DFT results

Within GGA-PBE, NdV6Ge5Si in Cmcm is found to have a ΔE_f of -0.41 eV/atom.
A free-standing 2D crystal of ReVS4 (uniaxial strain of +3% parallel to the shortest primitive vector) was studied in GGA-PBE, where its unit-cell edge length a equals 3.221 Å, its b-axis length equals 5.394 Å, its mean NN distance equals 2.356 Å, its vertical distance between the top and bottom atoms equals 3.039 Å, its minimum distance from S to its nearest neighbors equals 2.346 Å and its distance from sulfur to the furthest atom in its first coordination sphere equals 2.397 Å.
L10 GaMn ((001) plane strained biaxially by +1.5%) was studied in MACE-MPA-0 (machine-learned potential), where its energy difference ΔE with respect to the unstrained lattice equals 2.284 meV/atom and its mean in-plane stress (negative in compression) equals 1.712 GPa.
Al4PAs2Sb in Pmm2 was studied in GFN1-xTB (tight binding) (remark: without LO-TO splitting), where its highest Γ-point phonon frequency equals 413 cm-1.
GeTi3O8 in Pmmm was studied in GGA-PBEsol, where its atomic volume equals 10.1 Å3/atom.
B2 AlNi in Pm-3m was studied in GGA-PBE, where its electronic density of states near the Fermi level (within about 0.2 eV) equals 0.424 states/eV per atom, its avg. Fermi velocity v_F equals 7.240 10⁵ m/s, its arithmetic mean of the Voigt and Reuss shear moduli equals 71.89 GPa, its aggregate Young's modulus Y (VRH) equals 187.6 GPa, its elastic stiffness constant C11 equals 205.4 GPa and its elastic stiffness constant C12 equals 137.2 GPa. Experimentally, AlNi (Pm-3m) has a shear modulus of 71.5 GPa (polycrystal, 295 K), a Young's modulus of 184 GPa (single crystal, aggregate average of measured single-crystal constants), a C11 of 212 GPa and a C12 of 143 GPa (B2, single crystal, 298 K).
TiAl3O6 in R3 (on the lattice of YAl3O6) was studied in GGA-PBEsol, where its net magnetic moment μ equals 0.10 μB/atom.
Si2GeN4 in P2_1/m (-2% [100] uniaxial strain) was studied in PET-OMat-S (machine-learned potential), where its atomic volume equals 11.2 Å3/atom.
Within PET-OMat-S (machine-learned potential), PdSi in Pm-3m is found to have a ΔE_f of -0.28 eV/atom. In experiments on PdSi (Pnma), the formation enthalpy is -57.7 kJ/mol, or -0.299 eV/atom (298 K).
Within GGA-PBE, Sr3Ru2O7 in I4/mmm is found to have a net magnetic moment μ of 0.33 μB/atom.
Within GGA-PBEsol, ordered Ga0.5Al0.5As in P3m1 (fixed GaAlP2 cell) is found to have a bulk modulus K of 115 GPa.
Within LDA, Co2Rh in P-6m2 is found to have a net magnetic moment μ of 1.34 μB/atom.
Within GGA-PBE, PbZrS3 in Pnma (-1.2% biaxial strain in the (010) plane) is found to have an electron effective mass m* of 0.83 m_e.
Be2LiGe2 in P4/nmm was studied in GGA-PBE (remark: doubtful), where its electronic density of states near the Fermi level (within about 0.2 eV) equals 0.228 states/eV per atom.
Within HSE, InAuSb2 in P-4m2 (on the lattice of InGaSb2) is found to have a calculated electronic band gap of 0.00 eV.
Within SCAN, ZnGeN2 in R3m is found to have a calculated electronic band gap of 0.00 eV. As measured, ZnGeN2 (Pna21) has a band gap of 3.2 eV (powder, diffuse reflectance at room temperature).